DFT results

Compound, Space group, System, Method, Remark, Result, experimental value
Mg4FeRh5, P4/mmm, "(101) surface, 9.0 Å film", r²SCAN, -, density of states within about 0.2 eV of the Fermi level 0.521 states/eV per atom; spin polarisation near the Fermi level -18.50 %; largest spin moment on one atom 3.474 μB, -
Ir2 Ru1, Immm, -, GGA-PBEsol, -, volume 14 Å³/atom, -
YSc3Al2N6, P2/m, -, HSE, -, calculated widest gap near the Fermi level 1.385 eV; calculated gap between filled and empty levels 1.385 eV, -
Ni1 Rh4, I4/mmm, "neutral vacancy on the nickel sublattice (V_Ni), 25-atom cell, Rh-rich", r²SCAN, -, defect formation energy 1.6 eV, -
Cl2 Li1 Rb1, Cmcm, "(100) slab, 8.2 Å film", GGA-PBEsol, -, electron affinity 1.8 eV, -
Cs4 Pd2 Se1 Te3, Pm, -, r2SCAN+D3(BJ), -, energy of formation -1.0 eV/atom, -
Bi1 O4 Ta1, Pnc2, "neutral vacancy on the oxygen sublattice (V_O) (3-fold site), 24-atom cell", TASK, doubtful, calculated widest gap near the Fermi level 2.080 eV, "undoped Bi1 O4 Ta1 (P-1): band gap = 2.77 eV (powder, UV-visible diffuse reflectance)"
Ga1 In3 Mg4, P4/mmm, "(110) slab, 11.3 Å film", HSE12, -, work function 4.0 eV, -
Ta3Nb2TiC6, P-1, "neutral Ti-on-Ta antisite (site 2 of 2), 24-atom cell", HSE, -, density of states within about 0.4 eV of the Fermi level 0.280 states/eV per atom, -
Ir1 Si3 Th1, I4mm, -, r²SCAN, -, lattice constant a 4.268 Å; lattice constant c 9.719 Å, -
Pd1 Pt6, C2/m, -, GGA-PBEsol, -, density of states within about 0.4 eV of the Fermi level 1.528 states/eV per atom, -
Ba2 H6 Li1 Na1, P4/mmm, "substitutional calcium impurity at the sodium site (Ca_Na), 1 in 4", GGA-PBEsol, -, substitution energy 0.1 eV, -
Ge1 Pt9 Ti2, P4/mmm, "neutral vacancy on the platinum sublattice (V_Pt) (site 3 of 4), 24-atom cell", SCAN, "doubtful: the average over energy may be far from the value at the Fermi level itself, and can even change the other way", density of states within about 0.4 eV of the Fermi level 0.450 states/eV per atom, -
Fe1 Mn3 Ni12, Cmmm, "neutral antisite iron on the manganese sublattice (Fe_Mn) (site 2 of 2), 32-atom cell", r²SCAN, -, density of states within about 0.4 eV of the Fermi level 0.510 states/eV per atom; spin polarisation near the Fermi level -37.62 %; net spin moment of the cell 44.08 μB; largest spin moment on one atom 3.660 μB, -
Cu1 Hf4 Zr1, P4/mmm, "(110) slab, 8.8 Å film", TM, -, density of states within about 0.2 eV of the Fermi level 1.241 states/eV per atom, -
O3 Ru1 Sr1, I4/mcm, "substitutional scandium impurity at the ruthenium site (Sc_Ru), 1 in 8", HISS, -, net spin moment of the cell 15 μB; largest spin moment on one atom 1.720 μB, -
As4 La2 Ni1 Rh3, P-4m2, "substitutional germanium impurity at the arsenic site (Ge_As) (site 3 of 3), 6.25% Ge", HSE, "doubtful: differences from other cells or methods may come from unequal k-meshes, smearings or other settings", density of states within about 0.4 eV of the Fermi level 0.391 states/eV per atom, -
Ba1 In1 Pd1, C2/m, "(001) slab, 11.4 Å film", HSE, -, work function 2.2 eV, -
As4 Hg1 Mg1 Si2, I-4, "substitutional antimony impurity at the silicon site (Sb_Si) (site 2 of 2), 1 in 16", SOGGA, "doubtful: the k-mesh, or the interpolation on it, may be too coarse", substitution energy 1.3 eV, -
Ba1 Pd1 Si2 Sn1, I4mm, "neutral antisite palladium on the silicon sublattice (Pd_Si), 25-atom cell", GGA-PBEsol, -, density of states within about 0.4 eV of the Fermi level 0.375 states/eV per atom, -
Al1 Ga1 P2, P2/m, "(001) slab, 6.5 Å film", GGA-PBEsol, -, electron affinity 3.3 eV, -
Cr5Ir, P4/mmm, "(110) surface, 6.0 Å film", GGA-PBEsol, doubtful, mean distance to the nearest neighbour 2.417 Å; distance between the film's outermost nuclei 3.985 Å; shortest distance between two atoms 2.363 Å, -
Bi1 Ca2 Mn1 O6, C2/m, -, MACE-MPA-0 (machine-learned potential), not the ground state, bulk modulus 112 GPa, -
La2Se3, P21/m, "(110) surface, 11.3 Å film", HSE, -, mean distance to the nearest neighbour 2.905 Å; distance between the film's outermost nuclei 10.64 Å; shortest distance between two atoms 2.844 Å, -